Calculated properties

BaAu2ZnIn (I-4m2), (100) surface, 9.0 Å film; PBEsol; calculated band gap 0.00 eV
AuCu3-type YTl₃, (111) face, d_slab = 5.4 Å; sX-LDA; calculated band gap 0.00 eV; vs measured: bulk YTl3 (L1_2, Pm-3m): band gap = 0 eV (a metal, no gap)
NaCN (Pnma); LDA; calculated band gap 5.91 eV
Cs7NaTe8 (Cm); GW (G0W0@PBEsol); calculated band gap 2.04 eV
Ga5N2P2Sb (R3m), (11-20) surface, 3.6 Å film; r2SCAN; calculated band gap 2.11 eV
Ti₃Au₄Al (#139), (100) face, d_slab = 4.4 Å; HISS; calculated band gap 0.00 eV
TaMn5Al4 (P4/mmm); HSE06; calculated band gap 0.00 eV
HgS (Pmmn), (100) surface, 8.4 Å film; HSE06; calculated band gap 1.65 eV; vs measured: bulk HgS (phase not stated): band gap = 2.0 eV (pigment vermilion)
SbP₅ (#11), (001) face, d_slab = 5.4 Å; PBEsol (remark: doubtful: the gap is so narrow that the bands may be crossed or inverted); calculated band gap 0.12 eV
Mg₂Ir₃Sb, slab cut parallel to the (101̄0) plane, thickness ≈ 8 Å, indices referred to the ordered cell, In substituted for the outermost Mg; HSEsol; calculated band gap 0.00 eV
IrGe (#62), (100) face, d_slab = 8.3 Å; r2SCAN; calculated band gap 0.00 eV; vs measured: bulk IrGe (Pnma): band gap = 0 eV (a metal, no gap)
nickel monosilicide (#12); HSE06; calculated band gap 0.00 eV; vs measured: NiSi (Pnma): band gap = 0 eV (a metal, no gap)
Ba₂Sr₂Zn, slab cut parallel to the (001) plane, thickness ≈ 13 Å, indices referred to the ordered cell, La substituted for the outermost Sr; HSE12s; calculated band gap 0.00 eV
Hf₂IrSi₂ (#71), (100) face, d_slab = 5.6 Å; LDA; calculated band gap 0.00 eV
CaIn₂Bi₂ (#194), (101̄0) face, d_slab = 8.0 Å; r2SCAN; calculated band gap 0.00 eV
Ti2InGa (P4/mmm); r2SCAN; calculated band gap 0.00 eV
PdAl₄Si (#166), (112̄0) face, d_slab = 4.2 Å; mTASK; calculated band gap 0.00 eV
Th2Pd2In (P4/mbm), (100) surface, 3.9 Å film; HSE06; calculated band gap 0.00 eV
RhPt₃ (#166), (112̄0) face, d_slab = 12.4 Å; HSE06; calculated band gap 0.00 eV
IrAg₂NiAl₄ (#42); HSE06; calculated band gap 0.00 eV
TiRhZn (#164), (112̄0) face, d_slab = 8.7 Å; HSE06; calculated band gap 0.00 eV
YbAgGe (#189); HSE06; calculated band gap 0.00 eV; vs measured: band gap = 0 eV (ZrNiAl type, a metal, no gap)
BaGa4 (I4/mmm), (100) surface, 11.3 Å film; HSE06; calculated band gap 0.00 eV
AgIn₃ (#187), (112̄0) face, d_slab = 8.1 Å; SCAN+rVV10; calculated band gap 0.00 eV